{"compound": "C6H18SSi2", "space_group": "C2/c", "system": "2 GPa", "method": "r2SCAN+rVV10", "average electron effective mass [m_0]": 0.55}
{"compound": "CaLu2O4", "space_group": "Fd-3m", "method": "MS1", "volume per atom [Å³ per atom]": 15.2, "experiment": "CaLu2O4 (Pnma): volume 13.29 Å³/atom (diffraction)"}
{"compound": "ReMoVSe5Te", "space_group": "Cm", "system": "+1.8% shear deformation between [010] and [100]", "method": "HSE06+D3", "theoretical direct band gap [eV]": 1.363, "strain energy [meV/atom]": 0.600, "shear stress τ [GPa]": 0.500}
{"compound": "Hf3SiO", "space_group": "Cmcm", "system": "+2.25% shear deformation between [100] and [010]", "method": "r2SCAN", "mean nearest-neighbour distance [Å]": 2.325, "smallest first-neighbour distance of hafnium [Å]": 2.181, "maximum distance from Hf to its first-shell neighbors [Å]": 2.394}
{"compound": "U2Mn", "space_group": "P6/mmm", "method": "r2SCAN", "remark": "doubtful", "density of states N(E) averaged over approximately EF ± 0.2 eV [states/eV per atom]": 1.390, "mean carrier speed at the Fermi energy [10⁵ m/s]": 2.545, "spin polarisation in the vicinity of the Fermi level [%]": 15.79, "Hill-averaged shear modulus GH [GPa]": 133.6, "Young's modulus (Voigt–Reuss–Hill average) [GPa]": 294.7, "C11 [GPa]": 292.8}
{"compound": "RbPtO6I", "space_group": "P-31c", "method": "HSE06", "theoretical band gap Eg [eV]": 3.86}
{"compound": "Nb2GaSi", "space_group": "P63/mmc", "method": "PET-OMAD-S (machine-learned potential)", "C44 [GPa]": 127.5, "Poisson's ratio (Hill)": 0.256, "polycrystalline longitudinal sound velocity [km s⁻¹]": 6.046, "polycrystalline transverse sound velocity [km s⁻¹]": 3.465, "θD from the mean sound velocity [K]": 443.4}
{"compound": "Co3AuN", "space_group": "P-4m2", "method": "PBEsol", "remark": "not the ground state", "volumetric mass density [g cm⁻³]": 12.05, "mean nearest-neighbour distance [Å]": 2.034, "unit-cell parameter a [Å]": 3.758, "unit cell dimension c [Å]": 3.784, "mean bond length between the Co site and its 2 nearest neighbours [Å]": 1.884}
{"compound": "EuHg2", "space_group": "P6/mmm", "method": "PBEsol", "volumetric mass density [g cm⁻³]": 12.31, "mean nearest-neighbour distance [Å]": 3.031, "unit-cell parameter a [Å]": 4.968, "unit cell dimension c [Å]": 3.490, "mean bond length between the Hg site and its 3 nearest neighbours [Å]": 2.868, "experiment": "a = 4.97, c = 3.705 Å (AlB2 type)"}
{"compound": "Mo16AgAu", "space_group": "C2/m", "system": "ε_[100] = -0.8%, uniaxial", "method": "EAM (force field)", "volume per atom [Å³ per atom]": 15.8}
{"compound": "VSe", "space_group": "P6_3/mmc", "system": "+2.4% [1-100] uniaxial strain, lateral dimensions fixed", "method": "SevenNet-l3i5 (machine-learned potential)", "remark": "not the ground state", "strain energy [meV/atom]": 3.482, "tension-positive uniaxial stress [GPa]": 2.624}
{"compound": "Fe2Pd5", "space_group": "C2/c", "system": "-2.4% uniaxial strain along [010]", "method": "PBEsol", "volume per atom [Å³ per atom]": 13.8}
{"compound": "Sc2HfZr2Co2", "space_group": "P1", "system": "+2% uniaxial strain along [100]", "method": "PET-OMat-S (machine-learned potential)", "strain energy [meV/atom]": 1.908, "tension-positive uniaxial stress [GPa]": 1.613}
{"compound": "Ca2YSe3", "space_group": "P-3m1", "method": "HSE06", "formation energy [eV per atom]": -2.12}
{"compound": "ZrSiS4", "space_group": "I4_1/a", "method": "HSE06", "volumetric mass density [g cm⁻³]": 3.684, "mean nearest-neighbour distance [Å]": 2.223, "unit-cell parameter a [Å]": 5.832, "unit cell dimension c [Å]": 13.12, "average S-site bond length (first coordination sphere) [Å]": 2.148}
{"compound": "Ga4AlPN6", "space_group": "R3", "method": "PBEsol", "remark": "without LO-TO splitting", "highest Γ-point phonon frequency [1/cm]": 1006}
{"compound": "C7H6N4S", "space_group": "P-1", "system": "1.5 GPa", "method": "r2SCAN+D4", "volume per atom [Å³ per atom]": 9.7, "experiment": "C7H6N4S (P-1) at ambient pressure: volume 11.13 Å³/atom (100 K, diffraction)"}
{"compound": "SrPd3Cu2", "space_group": "P6/mmm", "system": "on the lattice of SrPd3Au2", "method": "M11-L", "density of states N(E) averaged over approximately EF ± 0.2 eV [states/eV per atom]": 0.296}
{"compound": "corundum-type Mg4Ta2O9", "space_group": "P-3c1", "system": "P-3c1 order with 50% unlike pairs", "method": "SCAN", "remark": "doubtful: it includes the strain energy of another functional's geometry", "formation energy [eV per atom]": -3.16}
{"compound": "B7N2P3As2", "space_group": "R3m", "method": "r2SCAN", "remark": "doubtful: the gap is so narrow that the bands may be inverted", "average electron effective mass [m_0]": 0.31}
{"compound": "Al4RuCo4Ni", "space_group": "P4/mmm", "method": "PBEsol", "volume per atom [Å³ per atom]": 11.6}
{"compound": "InGaN2", "space_group": "R3m", "method": "r2SCAN", "unit-cell parameter a [Å]": 3.360, "unit cell dimension c [Å]": 16.59, "volumetric mass density [g cm⁻³]": 6.531, "mean nearest-neighbour distance [Å]": 1.997, "smallest first-neighbour distance of gallium [Å]": 1.923, "maximum distance from Ga to its first-shell neighbors [Å]": 2.030}
{"compound": "Sn3SSe2Te3", "space_group": "P3m1", "method": "N12", "density of states N(E) averaged over approximately EF ± 0.2 eV [states/eV per atom]": 0.293}
{"compound": "InGa2Sb3N6", "space_group": "Amm2", "method": "PBEsol", "volume per atom [Å³ per atom]": 15.1}